Simulation summary

formula; space group; case; experiment; method; volume [Å³ per atom]
cubic perovskite SrFeO3; Pm-3m; +1.5% uniaxial strain along [001]; -; LDA+U; 11.0
NbO; Pm-3m; +0.5% uniaxial strain along [111]; unstrained NbO (Pm-3m): volume = 12.44 Å³/atom (diffraction); LAK; 12.9
orthorhombic TiIrAl₄; Cmmm, no. 65; -; -; HISS+SOC; 18.1
Cs2NaRhF6; Fm-3m; -; -; DFT (r2SCAN); 16.6